| formula | space group | system | expt. | functional | result |
|---|---|---|---|---|---|
| V<sub>3</sub>B<sub>2</sub> | P4/mbm | - | formation enthalpy -72.6 kcal/mol (298 K) | SOGGA | enthalpy of formation -0.81 eV atom⁻¹ |
| Ni2AgSn | P63/mmc | - | - | LAK | mean atomic volume 16.3 Å³/atom |
| Sr2AgAs | R-3m | on the lattice of Sr2AgP | - | B1WC | calculated direct band gap 1.040 eV |
| indium orthoniobate | C2/m | - | - | HSE06 | calculated band-gap energy 5.06 eV |
| ordered Cd<sub>0.75</sub>Hg<sub>0.25</sub>TlCl | I-42m | - | - | PET-OMat-S (machine-learned potential) | enthalpy of formation -0.68 eV atom⁻¹ |
| IrTi | P4/mmm | - | - | RPA@r2SCAN | enthalpy of formation -0.88 eV atom⁻¹ |
| VKF<sub>2</sub>Cl<sub>2</sub> | P4/mmm | - | - | HSE03 | largest atomic spin magnetic moment 1.646 μ_B |
| montroydite (mercury monoxide) | - | - | volume 16.07 Å³/atom (diffraction) | r2SCAN+D3(BJ) | mean atomic volume 16.3 Å³/atom |